Calculated properties

[Stillinger-Weber (force field)] R8 silicon, [0001] axis strained by +1%, remaining dimensions unchanged: total energy per atom referenced to zero strain = 0.728 meV atom⁻¹, uniaxial stress σ (positive in tension) = 1.232 GPa
[DFT (PBE)] TiV2NbO8 (Cmm2): magnetic moment per atom = 0.25 μB/atom
[DFT (PBEsol)] ZnFe2O4 (zinc ferrite) (I41/amd), using the CdFe2O4 cell parameters (remark: doubtful: the gap is so narrow that the bands may be crossed or inverted): calculated minimum direct energy gap = 0.094 eV [observed: unstrained ZnFe2O4 (spinel, Fd-3m): smallest direct gap 2.3 eV (optical)]
[SevenNet-l3i5 (machine-learned potential)] BaSr2MgGe2O8 (P-3m1), -3% (0001) biaxial strain: V/N = 13.7 Å³ per atom
[HSE06 hybrid DFT] spinel CdCr2Se4 (Fd-3m), +2% uniaxial strain along [111]: maximum atom-resolved spin moment = 3.200 μ_B
[HSE06@PBE] ordered MoS0.5SeTe0.5 (P21/m), +1.2% (001) biaxial strain: calculated energy band gap = 1.24 eV
[PET-OMat-S (machine-learned potential)] TiNbRu4Al2 (R-3m): lowest Γ-point phonon frequency excluding acoustic modes (imaginary reported as negative) = 129.2 cm^-1
[r2SCAN meta-GGA] La3Au4 (R-3): density = 11.10 g/cm³, mean NN distance = 3.031 Å, lattice constant a = 14.11 Å, lattice parameter c = 6.271 Å, La-site bond length averaged over the 10 nearest neighbours = 3.281 Å [observed: a = 14.038, c = 6.225 Å (single crystal, 295 K, single-crystal X-ray diffraction)]